Calculations on InBr [Cmcm] with r2SCAN+rVV10 yield an electronic permittivity of 7.53. In experiments on InBr (Cmcm), the electronic permittivity is 6.5.
With r2SCAN+rVV10, we obtain for α-KYbW2O8 a volume of 13 Å³/atom.
Calculations on α-MnSO4 with BLYP (remark: in its own antiferromagnetic order) yield a net magnetic moment of 0.0 μB/atom.
With HSE06 hybrid DFT, we obtain for hauerite (MnS2) [Pa-3] a bulk modulus of 66 GPa. In the lab, it shows a bulk modulus of 76 GPa (hauerite, powder, isothermal, static compression).
Calculations on CaTe2O5 [P2_1/c] with revPBE+D3 yield a lattice constant a of 9.390 Å, a lattice constant b of 5.657 Å, a lattice constant c of 11.122 Å and a cell angle β of 115.64 degrees.
Calculations on zinc-blende GaAs [F-43m] with HSE06 hybrid DFT yield a computed least direct gap of 1.29 eV. Measurements on it find a band gap of 1.4 eV (300 K).
Calculations on α-Cr2O3 with LDA, Reuss's bound, as under hydrostatic pressure yield a bulk modulus of 217 GPa. In experiments on it, the bulk modulus is 238 GPa (eskolaite (corundum), 298 K, isothermal, K' fixed at 4).
With HISS, we obtain for spinel HgCr2S4 (r²SCAN-relaxed geometry) a computed band gap of 1.5 eV. When HgCr2S4 (Fd-3m) is measured, the optical gap is 1.4 eV (optical absorption edge).
Calculations on rutile NiF2 [P42/mnm] with rev-vdW-DF2 yield a lattice constant a of 4.670 Å and a lattice constant c of 3.084 Å. As measured, it has a = 4.65, c = 3.084 Å (diffraction).
With HSE06+D3, we obtain for LiCrGe2O6 pyroxene an isotropic shear modulus of 66.2 GPa, an isotropic Young's modulus of 167 GPa, an isotropic Poisson's ratio of 0.260, an elastic constant C11 of 215 GPa, an elastic constant C12 of 89.6 GPa and an elastic constant C13 of 73.8 GPa.
With r2SCAN meta-GGA, we obtain for scheelite-type BaMoO4 [I4_1/a] a static dielectric constant of 9. Experiment gives it a static permittivity of 9.3 (ceramic, microwave frequency).
With revTPSS, we obtain for MnAl2O4 spinel a lattice constant a of 8.223 Å. In the lab, MnAl2O4 (Fd-3m) shows a = 8.258 Å (galaxite, spinel, 298 K, X-ray diffraction).